First-principles data

formula; symmetry; method; average volume per atom [Å3/atom]; experiment
Lu3H2Te3F; P-6m2; r2SCAN+rVV10; 18.7; -
Cu2WO4; I41/a; r²SCAN; 21.1; Cu2WO4 (P1): volume 12.58 Å³/atom (diffraction)
MgTiVO4; P4122; r²SCAN; 10.7; -
KPtTl; Pnma; r²SCAN; 26.1; -
EuIr2B2; Fddd; GGA-PBE; 15.2; volume 14.99 Å³/atom (diffraction)
PbBiO2F; P4/nmm; optB86b-vdW; 17.7; -
LiAlSiI6Br2; P213; r²SCAN; 42.3; -
Mn3Rh3IrSb; R3m; r2SCAN+rVV10; 14.6; -
NaBeSb; P63/mmc; HSE; 23.1; volume 23.10 Å³/atom (diffraction)
ZrTe; P63/mmc; r²SCAN; 24.2; ZrTe (P-6m2): volume 23.68 Å³/atom (diffraction)
BaHgBr2; Fm-3m; r2SCAN+rVV10; 31.3; -
TaRe2SiN2; P-3m1; r²SCAN; 12.8; -
tetragonal copper manganese arsenide; P4/nmm; r2SCAN+rVV10; 14.8; -
CsBiTe2; R-3m; r2SCAN+rVV10; 40.4; -
Cr5F13; C2/m; r2SCAN+U; 12.8; -
TlHg2F3; P4/nmm; GGA-PBE; 21.8; -